Computed values

[DFT-r2SCAN] monoclinic Ga4N2PAs (space group Cm, #8), +2.25% shear strain between [010] and [100]: average nearest-neighbor distance ⟨dNN⟩ = 2.077 Å, min. Ga–1NN distance = 1.955 Å, longest center-to-vertex distance in the Ga coordination polyhedron = 2.388 Å
[WC] Ca2LaTaO6 (space group P21/c): direction-averaged hole mass mh (harmonic mean) = 3.106 m_e
[DFT-r2SCAN] VMo6Cr (space group Cmmm): Debye temperature derived from elastic moduli = 479.2 K
[BLYP] CuCN (space group P6mm) (remark: doubtful: it relaxed to a cell whose proportions differ from the given one's by over 8%): volume = 19.5 Å³/atom
[PET-OMat-S (machine-learned potential)] tetragonal YCrPd6 (space group P4/mmm, #123) (remark: not the ground state; without LO-TO splitting): highest phonon wavenumber at q = 0 (without LO–TO splitting) = 201 cm-1
[DFT-PBEsol] alpha′-gallium(III) sulfide (space group Cc, #9), +3.6% biaxial strain in the (001) plane: half-trace of the in-plane stress tensor (compression negative) = 1.848 GPa
[DFT-PBEsol] monoclinic IrPd5 (space group C2/m, #12), on the lattice of IrNi5 (remark: doubtful): DOS within ~0.2 eV of EF = 1.167 states/eV per atom
[rVV10] triclinic C10H5Cl2NO2 (space group P-1, #2), at 1 GPa (remark: doubtful): conduction-band effective mass = 5.38 m_e
[r2SCAN+rVV10] orthorhombic ordered W0.5Mo0.5ReTe4 (space group Imm2, #44) (remark: doubtful: two programs disagree under rev-vdW-DF2): formation enthalpy = 0.00 eV/atom
[HSE06+BSE] AlVO4 (space group Cmcm): Eb (lowest direct exciton) = 1.573 eV, EX (lowest bright state) = 3.361 eV, refractive index at 589 nm including excitonic effects = 2.046
[PET-MAD-S 1.6 (machine-learned potential)] NbInF3 (space group Pm-3m): volume = 16.4 Å³/atom
[MS-PBEl] cubic Co3As (space group Pm-3n, #223): DOS within ~0.2 eV of EF = 0.713 states/eV per atom, spin polarization near the Fermi level = -69.04 %, largest atomic spin magnetic moment = 1.602 μB
[DFT-r2SCAN] orthorhombic Ti5Cu6Al (space group Immm, #71), +1.6% biaxial strain in the (010) plane: volume = 14.2 Å³/atom
[OFR2] trigonal CdTiSO6 (space group P-31c, #163): direction-averaged hole mass mh (harmonic mean) = 1.554 m_e
[SG4] CaLaIr3Rh (space group R-3m): formation enthalpy = -0.52 eV/atom
[non-SCC DFTB (tight binding)] SiO2 (space group Fd-3m): volume = 16.2 Å³/atom [lab value: volume 15.04 Å³/atom (diffraction)]
[DFT-r2SCAN] Ag2ZnSiO4 (space group Pc), -1.6% biaxial strain in the (001) plane: volume = 12.8 Å³/atom [lab value: unstrained Ag2ZnSiO4 (Pc): volume 12.98 Å³/atom (diffraction)]
[r2SCAN+D3(BJ)] monoclinic C5H4N2O2 (space group P21/m, #11): volume = 9.5 Å³/atom [lab value: volume 10.17 Å³/atom (293 K, diffraction)]
[DFT-HSE06] rhombohedral ordered GaP0.8Sb0.2 (space group R3m, #160), on the lattice of Al5P4Sb: computed direct band gap = 0.594 eV
[DFT-PBEsol] monoclinic CoMnVS4 (space group Cm, #8), spins up-up-down: largest atomic spin magnetic moment = 1.166 μB, energy relative to the solution from a ferromagnetic initial guess = 42.66 meV per Mn atom, DOS within ~0.4 eV of EF = 0.607 states/eV per atom, spin polarization near the Fermi level = -3.51 %
[DFT-PBEsol] rhombohedral Na4CdAs2 (space group R-3m, #166), +2.4% biaxial strain in the (0001) plane, other dimensions held: direction-averaged hole mass mh (harmonic mean) = 0.610 m_e, strain energy = 5.030 meV/atom, half-trace of the in-plane stress tensor (compression negative) = 1.132 GPa
[HSEsol] monoclinic Sn2PtSe6 (space group C2/m, #12): computed direct band gap = 1.530 eV
[DFT-HSE06] cubic Fe3Rh (space group Fm-3m, #225) (remark: doubtful: it includes the strain energy of another functional's geometry): formation enthalpy = -0.26 eV/atom
[rev-vdW-DF2] trigonal CdGeSe (space group P3m1, #156): volume = 23.4 Å³/atom
[DFT-PBEsol] cubic ZrAg2Ga (space group Fm-3m, #225): ρ_calc = 8.959 g/cc, average nearest-neighbor distance ⟨dNN⟩ = 2.830 Å, unit-cell parameter a = 6.537 Å, mean distance between the silver site and the 8 closest atoms = 2.830 Å
[TASK] hexagonal ScCuPb (space group P-62m, #189), -1.6% biaxial strain in the (10-10) plane: DOS within ~0.2 eV of EF = 0.156 states/eV per atom
[DFT-r2SCAN] monoclinic ordered Hf0.25Ti0.75O2 (space group Cm, #8), -2% biaxial strain in the (001) plane: strain energy = 9.050 meV/atom, half-trace of the in-plane stress tensor (compression negative) = -5.746 GPa
[DFT-r2SCAN] tetragonal Ba3Lu2S6 (space group I4/mmm, #139): ρ_calc = 4.899 g/cc, average nearest-neighbor distance ⟨dNN⟩ = 2.700 Å, unit-cell parameter a = 5.081 Å, c-axis lattice parameter = 25.06 Å, S-site bond distance averaged over the first neighbor shell = 2.571 Å
[PET-OMat-S (machine-learned potential)] orthorhombic La3ScBiSb3 (space group Amm2, #38): volume = 33.2 Å³/atom
[DFT-HSE06] tetragonal CaMgPF (space group P4/nmm, #129): computed VBM–CBM gap = 2.32 eV
[DFT (LDA)] tetragonal UAuSb2 (space group P4/nmm, #129) (remark: not the ground state): formation enthalpy = -0.19 eV/atom
[DFT-PBEsol] tetragonal scheelite BiVO4 (space group I41/a), -1% uniaxial strain along [001]: computed VBM–CBM gap = 2.06 eV